DFT results

compound, space group, system, expt., method, remark, result
Sn₂GeSe₃, P3m1, -0.8% isotropic strain within the (112̄0) plane, -, DFT (PBEsol), -, "energy relative to the unstrained cell 0.967 meV/atom; mean in-plane stress, positive in tension -0.846 GPa"
SrC₂-II, -, -, -, HSE06+BSE, -, binding energy of the lowest direct exciton 0.714 eV; refractive index at 589 nm with excitons 2.010
RuCuNiAl3, P3m1, -, -, DFT (PBEsol), -, energy of formation -0.52 eV/atom
Cu₂K₂SeS, C2/m, -, -, r²SCAN0, -, theoretical band gap 2.35 eV
GaAl₃S₆, P1, -, -, PET-OMat-S+D3(BJ) (machine-learned potential), -, volume 21.0 Å³/atom
Mg₃RbKGeP₄, P2, "ε_[001] = +1.2%, uniaxial", -, HSE06 hybrid DFT, -, lowest optical phonon at the zone centre (negative if imaginary) 46.11 cm⁻¹
Hg4MgZnSe4Te2, C222, -, -, PET-MAD-S 1.6 (machine-learned potential), -, volume 29.7 Å³/atom
monoclinic WO₃, P2₁/c, -, volume = 13.22 Å³/atom (diffraction), PET-OMat-S (machine-learned potential), doubtful, volume 14.4 Å³/atom
GaCuPd₄P, P4/mmm, -, -, DFT (PBEsol), -, lowest optical phonon at the zone centre (negative if imaginary) 87.60 cm⁻¹; resistivity from phonons at 300 K (in the basal plane) 13.04 μΩ cm; resistivity from phonons at 300 K (along c) 9.786 μΩ cm; electron-phonon coupling constant λ 0.275; electrons' mean free path at 300 K 13.09 nm
Lu₂OSeF₂, R3̄m, -, -, r2SCAN meta-GGA, without LO-TO splitting, top optical phonon 544 cm-1
PdPt₂Ir, P4/mmm, keeping the CoPt₂Pd lattice, -, PET-OMat-S (machine-learned potential), -, lowest optical phonon at the zone centre (negative if imaginary) 95.40 cm⁻¹
Hf₆TeSe₃, Amm2, +1% isotropic strain within the (001) plane, -, rVV10, -, volume 23.3 Å³/atom